Simulation summary

r²SCAN run on ordered In0.375Ga0.5Al0.125P (Pm) finished: m_e* = 0.15 m0
r2SCAN+D3(BJ)-ATM run on SnAgScS4 (Imma) finished: computed electronic band gap = 0.4 eV
vdW-DF2 run on ordered Cd0.5Mg0.5Se (Pmmn) finished: volume = 31 A^3/atom
PBEsol run on ZrVCN (R3m), +1% uniaxial strain along [0001] finished: computed electronic band gap = 0.0 eV
PBEsol run on Ga2TaZr3 (P-3m1) finished: heat of formation = -0.4 eV atom⁻¹
r²SCAN run on TiNbMo14 (Cmmm), +3% uniaxial strain along [001], other dimensions held (remark: doubtful) finished: strain-induced change in total energy = 16.17 meV/atom
PBEsol run on PbFeBa2O6 (Fm-3m) (remark: not the ground state) finished: polycrystalline longitudinal elastic wave velocity v_l = 5.484 km s⁻¹, polycrystalline shear wave velocity = 3.061 km s⁻¹, Debye temperature from elastic constants = 424.2 K
rVV10 run on C6H22Br4N2Sn (P-1), at 1 GPa finished: computed minimum direct energy gap = 3.698 eV
LDA run on VNbO4 (Pmc21) finished: total magnetic moment per atom = 0.3 Bohr magnetons per atom
LDA run on GaNiPt2 (P4/mmm) finished: heat of formation = -0.5 eV atom⁻¹
mBEEF run on CaSnS2 (Imma) (remark: doubtful: it includes the strain energy of another functional's geometry) finished: heat of formation = -1.3 eV atom⁻¹
rVV10 run on P (P2/m) finished: volume = 21 A^3/atom; vs expt.: P (Cmce): volume = 19.03 Å³/atom (293 K, diffraction)